Q: What does PBEsol give for zinc-blende CdTe [F-43m] (+1.5% biaxial strain in the (001) plane, other dimensions held)?
A: The computed band gap is 0.51 eV.
Experimentally, unstrained CdTe (sphalerite, F-43m) has a band gap of 1.5 eV (at Γ).

Q: What does PBEsol give for pyrite-type magnesium ditelluride?
A: The computed band gap is 0.99 eV.

Task: estimate the PBE result for lithium zirconium nitride [No. 164] (+1.6% (0001) biaxial strain, out-of-plane dimension fixed).
Answer: computed band gap 1.83 eV

Task: estimate the HSE06@PBE result for rock-salt NaCl [Fm-3m].
Answer: computed band gap 6.47 eV
Experiment gives it a band gap of 8.5 eV.

Q: What does PBE give for B2 ZrRu [Pm-3m] (at 8 GPa)?
A: The computed band gap is 0.00 eV.

Task: estimate the PBE result for gallium(III) antimonide (under biaxial strain of -3.6% in the (001) plane).
Answer: computed band gap 0.00 eV
Measurements on unstrained GaSb (F-43m) find a band gap of 0.73 eV (298 K).

Q: What does HSE06@PBE give for Al3 As2 N1 [No. 119]?
A: The computed band gap is 1.04 eV.

Task: estimate the PBEsol result for Ni1 Ru1 [No. 123].
Answer: computed band gap 0.00 eV

Task: estimate the PBEsol result for ordered Ta₀.₅Nb₀.₅N [No. 25].
Answer: computed band gap 0.00 eV

Task: estimate the HSE06 result for ilmenite-type NaNbO3 [R-3].
Answer: computed band gap 5.58 eV
Experimentally, NaNbO3 (perovskite, Pbcm) has a band gap of 3.3 eV.

Q: What does HSE06 give for A-type lanthanum sesquioxide?
A: The computed band gap is 5.38 eV.
When it is measured, the band gap is 6.0 eV (indirect, approximate).

Q: What does rSCAN give for fluorite-type PtAl2 [Fm-3m]?
A: The computed band gap is 0.00 eV.
When PtAl2 (Fm-3m) is measured, the band gap is 0 eV (a metal, no gap).

Q: What does GW (G0W0@PBE) give for Be1 Cd1 S1 Se1 [No. 156] (-2.25% (0001) biaxial strain, out-of-plane dimension fixed)?
A: The computed band gap is 1.88 eV.

Task: estimate the rev-vdW-DF2 result for TaRuRhTi [P4mm].
Answer: computed band gap 0.00 eV

Task: estimate the LDA result for B1 Sc3 Sn1 [No. 221].
Answer: computed band gap 0.00 eV

Task: estimate the PBEsol result for NaMgGe [P4/nmm].
Answer: computed band gap 0.00 eV

Task: estimate the GW (G0W0@PBE) result for N2 Sc1 Y1 [No. 156].
Answer: computed band gap 2.11 eV

Task: estimate the PBEsol0 result for ordered AlP₀.₅Sb₀.₅ [No. 115] (+2% axial strain along [100] at fixed cross-section).
Answer: computed band gap 1.79 eV

Task: estimate the PBE0 result for w-boron nitride [No. 186] (at 3 GPa).
Answer: computed band gap 7.32 eV
As measured, BN (hexagonal, P63/mmc) at ambient pressure has a band gap of 6.4 eV (approximate).

Q: What does GW (G0W0@PBE) give for TiSiC2 [P-4m2] (remark: doubtful: the step to a band edge, which was taken from another method's bands, may not hold here)?
A: The computed band gap is 1.10 eV.

Q: What does LDA give for Lu1 Sn1 Zn1 [No. 216] (same cell size and shape as LuAuSn)?
A: The computed band gap is 0.00 eV.

Q: What does r²SCAN give for YMgGe [P63/mmc]?
A: The computed band gap is 0.00 eV.

Q: What does PBE give for Ga4 Sr1 [No. 69]?
A: The computed band gap is 0.00 eV.

Q: What does optB88-vdW give for half-Heusler ScAuSn (at 1.5 GPa)?
A: The computed band gap is 0.24 eV.

Q: What does HSE06 give for indium monophosphide (uniaxial [111] strain of -1%)?
A: The computed band gap is 1.30 eV.
Experiment gives unstrained InP (sphalerite, F-43m) a band gap of 1.35 eV (at Γ).

Task: estimate the HSE06 result for scandium(III) nitride [No. 225] (same cell size and shape as LuN).
Answer: computed band gap 1.13 eV
As measured, unstrained ScN (rock salt, Fm-3m) has a band gap of 1.2 eV (ARPES).

Q: What does HSE06 give for B1 caesium chloride?
A: The computed band gap is 6.20 eV.
Experiment gives CsCl (Pm-3m) a band gap of 8.0 eV.

Task: estimate the GW (G0W0@PBE) result for half-Heusler YNiSb (at 2 GPa).
Answer: computed band gap 0.89 eV

Task: estimate the PBE0@PBE result for cubic caesium silver indium chloride.
Answer: computed band gap 3.18 eV

Task: estimate the LDA (VWN) result for zinc monoselenide (under biaxial strain of -2% in the (001) plane).
Answer: computed band gap 1.12 eV
In experiments on unstrained ZnSe (zincblende, F-43m), the band gap is 2.82 eV (direct).

Q: What does HSE06@PBE give for NaCl-type rubidium bromide?
A: The computed band gap is 5.47 eV.
Experiment gives it a band gap of 7.2 eV (NaCl structure).

Task: estimate the LDA result for ordered InP₀.₇₅As₀.₂₅ [No. 121].
Answer: computed band gap 0.35 eV